DFT results

- PdSe in P42/m, no. 84: r2SCAN V/N 20.1 Å^3/atom [observed: PdSe (P42/mbc): volume 19.50 Å³/atom (153 K, diffraction)]
- Sb2S3, freestanding sheet, uniaxial strain ε_yy = -2%, y in-plane and ⊥ shortest lattice vector: LDA (remark: doubtful: the k-points may have missed a band edge, or a crossing of bands) directionally averaged hole effective mass (harmonic mean) 0.830 m₀
- Nb2O5 in I4/mmm: PBEsol computed E_gap 0.99 eV [observed: Nb2O5 (phase not stated): band gap 3.4 eV (approximate)]
- ZrTiS4 in Pmmn, no. 59: PBE V/N 25.3 Å^3/atom
- ScSbSeTe2, freestanding sheet, in-plane strain: -2.4%, biaxial: revTPSS (remark: doubtful) EA 4.66 eV
- Ga4PAs2Sb in P3m1, no. 156: optB88-vdW computed E_gap 0.00 eV
- TaVS5 in I4mm, no. 107: PBEsol D_calc 2.994 g/cm³, average nearest-neighbour interatomic distance 2.215 Å, lattice constant a 6.255 Å, c lattice constant 11.12 Å, average distance from the S site to its 2 nearest neighbors 2.269 Å
- Bi2TeO6 in R-3, no. 148: PBE+D3(BJ) m_e* 0.63 m₀
- Gd2MnAlO6 in R-3, at 8 GPa: PBE computed E_gap 0.00 eV
- YAg2AlH8 in I-4, no. 82: PET-MAD-S 1.6 (machine-learned potential) bulk modulus K 52 GPa
- Ag2NiGeO4 in Pmm2, no. 25: vdW-DF2 (remark: doubtful: it includes the strain energy of another functional's geometry) enthalpy of formation -0.83 eV/atom
- MnNbS4 in Amm2, no. 38, +2.4% biaxial strain in (100), no Poisson relaxation: PBE computed E_gap 0.00 eV